Calculated properties

Formula & Symmetry & System & Theory & Remark & Result & observed \\
\hline
AgIn & P-6m2 & - & PET-OMat-S (machine-learned potential) & - & formation energy 0.00 eV/atom & - \\
brookite (TiO$_2$) & - & under biaxial strain of +1.6% in the (010) plane & GGA-PBEsol & - & calculated band gap 2.26 eV & unstrained TiO2 (brookite, Pbca): band gap 3.0 eV \\
Cu2InScO4 & P-3m1 & - & PBE0 & - & calculated band gap 2.92 eV & - \\
Cd5ZnS5Se & P3m1 & - & DFT-LDA & doubtful: it includes the strain energy of another functional's geometry & formation energy -0.67 eV/atom & - \\
GeSc2S2Te2 & - & sheet & HSE & doubtful & work function 5.17 eV & - \\
CoSb$_2$Te$_4$ & - & 2D sheet, +0.75% in-plane biaxial strain & GGA-PBE & doubtful & density of states within about 0.2 eV of the Fermi level 0.467 states/eV per atom & - \\
trigonal CdHgAsCl & P3m1 & - & PET-OMat-S (machine-learned potential) & - & volume 31.6 Å³/atom & - \\
rhombohedral LaAgO$_2$ & R-3m & - & PBE+D3(BJ) & - & lowest optical phonon at the zone centre (negative if imaginary) 79.54 cm⁻¹ & - \\
Ba3ZrTi2O9 & Amm2 & +2% biaxial strain in the (001) plane & r²SCAN & - & energy relative to the unstrained cell 11.12 meV/atom; mean in-plane stress, positive in tension 6.353 GPa & - \\
monoclinic ZrTi$_6$N$_7$ & C2/m & under biaxial strain of -0.8% in the (001) plane & r²SCAN & - & density of states within about 0.4 eV of the Fermi level 0.396 states/eV per atom; energy relative to the unstrained cell 2.477 meV/atom; mean in-plane stress, positive in tension -4.708 GPa & - \\
triclinic YTaBr$_2$Cl$_6$ & P1 & uniaxial strain ε = +0.5% along [001] & PBE+D3(BJ) & - & longest distance from Br to its first shell of neighbours 2.610 Å & - \\
VPt3 & Pm-3m & - & PET-OMat-S (machine-learned potential) & - & volume 15.0 Å³/atom & volume 14.59 Å³/atom (diffraction) \\
orthorhombic ZnScZr$_2$ & Pmm2 & at a pressure of 6 GPa & vdW-DF-C09 & - & density of states within about 0.2 eV of the Fermi level 1.017 states/eV per atom & - \\
orthorhombic ordered In$_{0.5}$Ga$_{0.5}$Se & I222 & under biaxial strain of +1.5% in the (001) plane & GGA-PBEsol & - & energy relative to the unstrained cell 2.239 meV/atom; mean in-plane stress, positive in tension 1.024 GPa & - \\
cubic TaMnRuAl & F-43m & - & GGA-PBE & - & density of states within about 0.2 eV of the Fermi level 0.811 states/eV per atom; mean Fermi velocity 2.335 10⁵ m/s; spin polarisation near the Fermi level -78.81 %; largest spin moment on one atom 0.847 μB & - \\
2H-SiC & P6$_3$mc & - & MS2 & - & volume 10.4 Å³/atom & volume 10.34 Å³/atom (diffraction) \\